Crystal  Space group  System  Method  Volume per atom [Å³/atom]  experimental value
orthorhombic Cd$_{3}$STe$_{3}$Zn  Amm2  -  HSE06  31.1  -
tetragonal Si$_{7}$Sn  I$\bar{4}$2m  -2% equibiaxial strain in (001)  MACE-MPA-0 (machine-learned potential)  21.8  -
Al3P2As  P3m1  +0.75% uniaxial strain along [1-100]  GFN1-xTB (tight binding)  21.5  -
chalcostibite copper antimony disulfide  -  [100] axis strained uniaxially by +3.6%  HSE06  21.5  unstrained CuSbS2 (Pnma): volume = 20.69 Å³/atom (diffraction)